Formula & Space group & Functional & Remark & Result & measured \\
\hline
Tl2HfI6 & P21/c & r²SCAN+rVV10 & - & ΔH$_{f}$ -0.93 eV per atom & - \\
DyPt2Si & Pnma & r²SCAN & - & volume 17.4 A^3/atom & - \\
monoclinic vanadium dioxide & P2$_{1}$/c, No. 14 & r²SCANh & - & ΔH$_{f}$ -2.70 eV per atom & formation enthalpy = -342 kcal/mol for V2O4, or -2.47 eV/atom (298 K) \\
orthorhombic Li$_{2}$FeCrO$_{4}$ & Pmm2, No. 25 & r²SCAN+U & - & volumetric mass density 4.33 g/cm^3; energy relative to the most stable decomposition products 33 meV per atom & - \\
tetragonal BiCuCl$_{4}$ & I4$_{1}$/a, No. 88 & r²SCAN & - & volume 23.3 A^3/atom & - \\
hexagonal Hf$_{2}$NiP$_{2}$ & P6$_{3}$/mmc, No. 194 & r²SCAN & - & volumetric mass density 10.21 g/cm^3; cohesive energy E$_{c}$ 6.12 eV per atom; total density of states (TDOS) at E$_{F}$ 0.14 per eV per atom & - \\
monoclinic NaTiTaO$_{5}$ & P2$_{1}$/m, No. 11 & r²SCAN & - & shear modulus of elasticity 28.3 GPa; Young's modulus E 74 GPa & - \\
trigonal NiInF$_{6}$ & P312, No. 149 & r²SCAN+U & - & maximum local magnetic moment 2.25 Bohr magnetons; magnetization 0.00 T; energy change from FM to the most stable non-FM ordering -4 meV per magnetic atom & - \\
triclinic BaCrSe$_{3}$ & P$\bar{1}$, No. 2 & r²SCAN+rVV10 & - & volume 27.3 A^3/atom & - \\
ferroelectric potassium dihydrogen phosphate & - & GGA-PBE & - & ΔH$_{f}$ -1.83 eV per atom & KH2PO4 (I-42d): formation enthalpy = -1568 kJ/mol (298.15 K, National Bureau of Standards evaluation) \\
monoclinic RbAuCl$_{4}$ (rubidium tetrachloroaurate) & C2/c, No. 15 & GGA-PBE & - & volumetric mass density 3.58 g/cm^3; energy relative to the most stable decomposition products -86 meV per atom; cohesive energy E$_{c}$ 2.58 eV per atom & density = 4.02 g/cm³ (pycnometry) \\
tetragonal SnF$_{4}$ (tin(IV) fluoride) & I4$_{1}$22, No. 98 & GGA-PBE & - & volume 27.4 A^3/atom & SnF4 (I4/mmm): volume = 13.01 Å³/atom (diffraction) \\
cubic CsNa$_{2}$P & Fm$\bar{3}$m, No. 225 & r²SCAN+rVV10 & - & ΔH$_{f}$ -0.32 eV per atom & - \\
orthorhombic YUSe$_{5}$ & Pmmn, No. 59 & r²SCAN & the magnetic order is undecided & magnetization M 0.27 μ_B/atom & - \\
triclinic Cd$_{2}$Mn$_{5}$Fe$_{2}$S$_{10}$ & P1, No. 1 & r²SCAN+rVV10 & - & theoretical E$_{g}$^dir 1.29 eV & - \\
tetragonal MnNiBe$_{2}$As & P4/nmm, No. 129 & the learned potential PET-OMATPES, at its own relaxed structure and not DFT's & - & MLIP-relaxed volume 11.80 A^3/atom; formation energy after relaxation with a machine-learned potential only -0.271 eV per atom; distance to the convex hull for the structure optimised solely with a machine-learnt potential 152 meV per atom & - \\